First-principles data

| Formula | Symmetry | Case | Theory | Remark | Result | lab value |
|---|---|---|---|---|---|---|
| Ti2CS MAX phase | - | at 10 GPa | GGA-PBEsol | - | volume 11.5 Å³ per atom | Ti2CS (P63/mmc) at ambient pressure: volume 12.49 Å³/atom (diffraction) |
| wurtzite CdS | P63mc | - | GGA-PBE | - | calculated band gap 1.22 eV | band gap 2.42 eV (bulk) |
| cubic Cs2NiF6 | Fm-3m | - | GGA-PBEsol | - | bulk modulus 18 GPa | - |
| cubic KLi3I4 | Pm-3m | - | GGA-PBEsol | - | calculated band gap 3.61 eV | - |
| sphalerite ZnSe | - | -1.6% uniaxial strain parallel to [001] | rev-vdW-DF2 | - | calculated smallest direct gap 1.008 eV | ZnSe (F-43m): band gap 2.7 eV (p-type) |
| cubic TiNbMoRu | F-43m | - | GGA-PBEsol | - | bulk modulus 229 GPa | - |
| cubic Laves phase LaAl2 | Fd-3m | - | LDA | - | calculated band gap 0.00 eV | band gap 0 eV (a metal, no gap) |
| fcc Ca | Fm-3m | -3% biaxial strain in the (001) plane | GGA-PBEsol | - | density 1.683 g/cm³; mean distance to the nearest neighbour 3.741 Å; shortest distance from Ca to its first shell of neighbours 3.741 Å; longest distance from Ca to its first shell of neighbours 3.870 Å; strain normal to the (001) plane 3.545 % | unstrained Ca (fcc, Fm-3m): density 1.54 g/cm³ (293 K, macroscopic) |
| zinc blende GaSb | F-43m | -3% uniaxial strain parallel to [001] | GGA-PBEsol | - | density 5.633 g/cm³; mean distance to the nearest neighbour 2.638 Å; shortest distance from Ga to its first shell of neighbours 2.638 Å; longest distance from Ga to its first shell of neighbours 2.638 Å; mean transverse strain 1.060 % | unstrained GaSb (zincblende, F-43m): density 5610 kg/m³ (298 K) |
| cubic Ca3Ag | Pm-3m | - | GGA-PBEsol | - | volume 30.5 Å³ per atom | - |
| trigonal AlTaCN | P3m1 | - | PET-MAD-S 1.6 (machine-learned potential) | - | shear modulus (Hill average) 89.87 GPa; Young's modulus (Hill average) 234.9 GPa; elastic constant C11 330.7 GPa; elastic constant C12 97.17 GPa; elastic constant C13 153.3 GPa; elastic constant C33 374.1 GPa | - |
| cubic K7LiS4 | P-43m | - | GGA-PBEsol | - | hole mass (harmonic mean over directions) 3.082 m_e; highest zone-centre vibration of the computed cell 205.7 cm⁻¹ | - |
| B2 MgAu | Pm-3m | - | GGA-PBEsol | - | elastic Debye temperature 224.4 K | - |
| GeSiC2 | R3m | - | GGA-PBEsol | - | lowest optical phonon at the zone centre (negative if imaginary) 162.7 cm⁻¹; mean lattice thermal conductivity at 300 K 181.7 W/(m K); lattice thermal conductivity across the c axis at 300 K 212.9 W/(m K); mean lattice thermal conductivity at 300 K with a single isotope of each element 234.5 W/(m K) | - |
| wurtzite BeTe | - | - | GGA-PBEsol | - | density 5.135 g/cm³; mean distance to the nearest neighbour 2.427 Å; lattice constant a 3.953 Å; lattice constant c 6.528 Å; mean distance from the Te site to its 4 nearest neighbours 2.430 Å | BeTe (zincblende, F-43m): density 5.09 g/cm³ (calculated (X-ray) density) |
| hexagonal CaScSiH | P-6m2 | - | GGA-PBEsol | without LO-TO splitting | highest zone-center phonon frequency 1115 cm⁻¹ | - |